Crystal & Space group & Theory & Atomic volume [Å³ per atom] & experiment \\
\hline
CoP4O12 & P-1 & r²SCAN+U & 13.5 & - \\
Ti$_{5}$VZn$_{2}$ & I4/mmm, No. 139 & r2SCAN meta-GGA & 16.1 & - \\
Li3PmHo2Te6 & C2/m & r²SCAN+rVV10 & 28.6 & - \\
GaIrS$_{3}$ & P2$_{1}$/m, No. 11 & r²SCAN+rVV10 & 20.0 & - \\
MoPt$_{2}$GeSi$_{2}$ & Pmc2$_{1}$, No. 26 & r2SCAN meta-GGA & 15.1 & - \\
ordered CaGe$_{0.5}$Si$_{0.5}$ & P2$_{1}$/m, No. 11 & r2SCAN meta-GGA & 24.1 & - \\
LiTl$_{2}$PuBr$_{6}$ & P2$_{1}$/c, No. 14 & r²SCAN+U & 32.5 & - \\
KMgIrCl$_{6}$ & P$\bar{3}$1c, No. 163 & r²SCAN+rVV10 & 25.9 & - \\
CaMg$_{3}$Sn$_{2}$ & C2/m, No. 12 & r2SCAN meta-GGA & 26.2 & - \\
Ti$_{3}$Co & Cmcm, No. 63 & r2SCAN meta-GGA & 15.3 & - \\
Mg$_{2}$(OH)$_{3}$Cl & Pnma, No. 62 & r2SCAN meta-GGA & 10.9 & - \\
Ra$_{6}$S$_{5}$ & C2/m, No. 12 & r²SCAN+rVV10 & 39.2 & - \\
BaLaAgTe$_{3}$ & Cmcm, No. 63 & r²SCAN+rVV10 & 34.1 & - \\
MgNb$_{2}$Co$_{3}$Bi$_{3}$ & Cc, No. 9 & r2SCAN meta-GGA & 18.7 & - \\
SrPd2Ga3 & P6/mmm & r2SCAN meta-GGA & 18.6 & - \\
Rb$_{3}$PaU$_{3}$Te$_{8}$ & R$\bar{3}$m, No. 166 & r²SCAN+rVV10 & 41.0 & - \\
K$_{2}$CePu$_{2}$S$_{6}$ & C2/m, No. 12 & r²SCAN+rVV10 & 29.1 & - \\
ordered PbHf$_{0.2}$Ti$_{0.8}$O$_{3}$ & Cm, No. 8 & r2SCAN meta-GGA & 13.2 & - \\
MnNi$_{7}$ & Fm$\bar{3}$m, No. 225 & r2SCAN meta-GGA & 10.8 & - \\
ScMgZn$_{6}$ & Amm2, No. 38 & r2SCAN meta-GGA & 16.0 & - \\
Sr$_{2}$Cu$_{2}$Zn$_{15}$ & R$\bar{3}$m, No. 166 & r2SCAN meta-GGA & 16.2 & - \\
m-Ni$_{4}$B$_{3}$ & - & r2SCAN meta-GGA & 8.3 & volume = 8.52 Å³/atom (diffraction) \\
LaZnAl & Ima2, No. 46 & r2SCAN meta-GGA & 23.1 & - \\
RbFe2I8 & C2/m & r²SCAN+U+rVV10 & 47.0 & - \\
BaGa2Si2 & Cmcm & r2SCAN meta-GGA & 22.9 & - \\
Ba2CrTaS6 & Fm-3m & r2SCAN meta-GGA & 22.4 & - \\
MgInGa & P-62m & r2SCAN meta-GGA & 21.4 & - \\
YFeCoGe$_{2}$ & I$\bar{4}$m2, No. 119 & r2SCAN meta-GGA & 16.4 & - \\
Pt$_{3}$GeBi$_{2}$ & Cmcm, No. 63 & r2SCAN meta-GGA & 20.8 & - \\
CaZr(AsO$_{4}$)$_{2}$ & C2/m, No. 12 & r2SCAN meta-GGA & 14.2 & - \\
La$_{4}$S$_{7}$ & I$\bar{4}$2m, No. 121 & r2SCAN meta-GGA & 24.5 & - \\
Cs2SnSeS2 & C2/m & r²SCAN+rVV10 & 36.7 & - \\